Ga$_{6}$TeSe$_{5}$ (No. 8) by r²SCAN+D3(BJ) → lattice constant a 16.40 Å, lattice constant b 3.814 Å, lattice constant c 12.00 Å, density 5.098 g/cm³, mean distance to the nearest neighbour 2.458 Å, β of the conventional cell 125.3 °
lutetium nickel borocarbide (LuNi$_{2}$B$_{2}$C) (No. 139), (100) facet, t$_{film}$ = 7.0 Å by MACE-MPA-0 (machine-learned potential) → surface energy 2.03 J/m2
Cd$_{2}$PCl, (11-20) slab, ≈9-Å-thick layer, indices in the ordered crystal's lattice basis by HSE06@PBE → theoretical smallest direct gap 1.670 eV
TaWC (No. 156), B atom occupying a C lattice site ($\mathrm{B_{C}}$), 1 out of 9 by SCAN → density of states within about 0.4 eV of the Fermi level 0.335 states/eV per atom
VGe$_{2}$Sb(11-20) (No. 160), t$_{film}$ = 5.5 Å by LDA → density of states within about 0.2 eV of the Fermi level 0.472 states/eV per atom
NiAl$_{2}$ (No. 164), neutral H at an interstitial site ($\mathrm{H_{i}}$), Ni-rich limit, 27-atom supercell by r2SCAN → defect formation energy 0.32 eV
L12 MnNi$_{3}$(111), t$_{film}$ = 8.1 Å by PBEsol → density of states within about 0.2 eV of the Fermi level 1.174 states/eV per atom, spin polarisation near the Fermi level -17.39 %, largest spin moment on one atom 3.418 μB
Ga$_{3}$AlAs$_{4}$(11-20) (No. 160), t$_{film}$ = 10.0 Å by PBEsol → mean distance to the nearest neighbour 2.436 Å, distance between the film's outermost nuclei 8.490 Å, shortest distance between two atoms 2.416 Å
Cs$_{4}$BaBr$_{6}$ (No. 167) by PBE → energy of formation -2.00 eV/atom
CoNiSi$_{4}$(101) (No. 123), t$_{film}$ = 9.2 Å by PBE (remark: doubtful: it includes the strain energy of another functional's geometry) → surface energy 1.34 J/m2
Sn$_{2}$SSe$_{3}$ (No. 7), isolated sheet, 1-layer-thick film by r²SCAN+D3(BJ) → cleavage energy 0.29 J/m2
β-tritin tetranitride(0001), t$_{film}$ = 3.5 Å by HSE06 → ionization energy 6.83 eV; vs experiment: Sn3N4 (Fd-3m): ionisation energy 5.9 eV (film)
Mg$_{5}$Zn$_{3}$ (No. 38) by PBEsol → density of states within about 0.4 eV of the Fermi level 0.304 states/eV per atom
alpha-germanium(II) telluride (No. 160), neutral Te vacancy ($\mathrm{V_{Te}}$), Ge-rich chemical potentials, 32 atoms per supercell, biaxial ε$_{∥}$ = +1.6% in (0001) by SevenNet-0 (machine-learned potential) → defect formation energy 1.72 eV
BaSrBi(100) (No. 44), t$_{film}$ = 10.3 Å by PW91 (remark: doubtful: it includes the strain energy of another functional's geometry) → surface energy 0.33 J/m2
cobalt metal (Co) (No. 225), (110) facet, t$_{film}$ = 5.0 Å by SevenNet-0 (machine-learned potential) → surface energy 2.45 J/m2; vs experiment: Co (Fm-3m): mean surface energy 1.95 J/m² (solid at melting point)
γ′-WCo$_{3}$(111), t$_{film}$ = 4.1 Å by PBE → net moment 0.50 μB/atom
Sr₂HfRuO₆ (I4/m) by r2SCAN (remark: doubtful: the average over energy may be far from the value at the Fermi level itself, and can even change the other way) → density of states within about 0.4 eV of the Fermi level 0.237 states/eV per atom, spin polarisation near the Fermi level -99.17 %
Ga$_{3}$AsSb$_{2}$ (No. 36) by MACE-MPA-0+D3(BJ) (machine-learned potential) → volume 26.7 Å³/atom
In$_{2}$Ga$_{2}$Te$_{2}$SeS (No. 8) by r²SCAN+D3(BJ) → hole mass (harmonic mean over directions) 0.258 m_e, energy of mixing from In4Te2SeS and Ga4Te2SeS in the Cm structure 9.300 meV/atom
Nb$_{2}$Cr$_{2}$CN (No. 99) by PET-OMat-S (machine-learned potential) (remark: without LO-TO splitting) → top optical phonon 603 cm-1
molybdenum diphosphide (MoP$_{2}$) (No. 12) by PET-OMAD-S (machine-learned potential) → lowest optical phonon at the zone centre (negative if imaginary) 178.4 cm⁻¹
Cd$_{2}$Zn$_{4}$Se$_{3}$Te$_{3}$ (No. 156) by MACE-MPA-0 (machine-learned potential) → energy of formation -0.57 eV/atom
ordered In₀.₂Ga₀.₂Al₀.₆As (Cm, monoclinic) by GFN1-xTB (tight binding) → highest zone-centre vibration of the computed cell 370.7 cm⁻¹